Computed values

| Formula | Symmetry | Case | Theory | Remark | Total magnetic moment per atom [μB/atom] | experimental value |
|---|---|---|---|---|---|---|
| MoSnO₄ | I4₁md, #109 | - | r2SCAN | not the ground state | 0.33 | - |
| Co₆Mn₅Si | Immm, #71 | (001) surface, 11.9 Å thick film | r2SCAN | - | 2.01 | - |
| Cu₁₀NiCo₅ | Amm2, #38 | - | r2SCAN | - | 0.62 | - |
| PdCo₅ | P3̄m1, #164 | (101̄0) surface, 6.6 Å thick film | r2SCAN | - | 1.64 | - |
| ZrV2SnSe8 | C2 | - | HSE06+D3(BJ) | - | 0.17 | - |
| CuCoPd₂O₄ | P2/m, #10 | - | LDA (VWN) | - | 0.12 | - |
| Al₃Cr | P6₃/mmc, #194 | - | WC | - | 0.60 | - |
| CuAuNiCoN | Pmmm, #47 | - | LDA | - | 0.23 | - |
| NiCo | P3̄m1, #164 | (101̄1) surface, 8.2 Å thick film | PBEsol | - | 1.19 | - |
| BaLaFeO4 | I4mm | - | PBEsol | - | 0.50 | - |
| PtFeSr₄O₈ | Cmmm, #65 | - | r2SCAN-L | - | 0.29 | - |
| Eu₂PBr | R3̄m, #166 | (101̄0) surface, 6.1 Å thick film | HSE06 | - | 3.50 | - |
| Rh₃Np | R3̄m, #166 | - | HSE06 | - | 0.79 | - |
| NdIrP | I41md | (110) surface, 4.3 Å film | PBEsol+SOC | - | 1.08 | - |
| Mn2CoSb | F-43m | - | HSE06 | doubtful | 1.00 | saturation moment per atom 0.98 μB (polycrystal, 5 K, SQUID) |
| Zn₂Cr₃HfN₂ | Cm, #8 | - | HSE06 | - | 0.97 | - |
| Ga₂Rh₃Mn | P3̄m1, #164 | - | PBEsol | - | 0.73 | - |
| Co2Pd2Ni5 | - | (100) film, about 10 Å thick (on the ordered crystal's own axes), with Fe for the outermost Co | HSE06 | - | 1.19 | - |
| FePtNi2 | I-4m2 | (100) surface, 3.6 Å film | HSE06 | - | 1.50 | - |
| Pd5Ni | R32 | (10-10) surface, 6.7 Å film | HSE06 | - | 0.48 | - |
| Ir₅Mn | - | slab cut parallel to the (010) plane, roughly 11 Å in thickness, outermost Ir sites occupied by Pt | vdW-DF-cx | - | 0.50 | - |
| Mn2ZrGe2 | I4/mmm | - | r2SCAN+rVV10 | - | 0.98 | - |
| Co₂Sc | P6₃/mmc, #194 | (101̄0) surface, 8.2 Å thick film | HSE06 | - | 0.91 | - |
| Fe3Pt2 | - | (001) film, about 9 Å thick ({100} on the underlying cubic axes) | vdW-DF-cx+SOC | - | 1.88 | - |
| NiPdF₆ | R3̄, #148 | (112̄0) surface, 12.3 Å thick film | HISS | - | 0.25 | - |
| NiIr₂O₆ | P4₂/mnm, #136 | (100) surface, 6.6 Å thick film | HSE06 | doubtful | 0.23 | - |
| U2SbN2 | I4/mmm | (101) surface, 3.6 Å film | HISS | - | 0.65 | - |
| VAgK₂Se₄ | Fddd, #70 | (100) surface, 7.3 Å thick film | LDA | - | 0.17 | - |
| Co₄CaAs₂ | P4₂/mnm, #136 | - | HISS | doubtful: the cells may be in different spin or electronic states, so their differences needn't come from the stated change | 1.02 | - |
| RuMn₄Nb₅ | P4/mmm, #123 | (110) surface, 6.5 Å thick film | PBEsol | - | 0.28 | - |
| V₂WO₆ | P4₂/mnm, #136 | (001) surface, 4.3 Å thick film | PBEsol | - | 0.43 | - |
| CuGdS₂ | P2₁/c, #14 | - | PBEsol | - | 1.75 | - |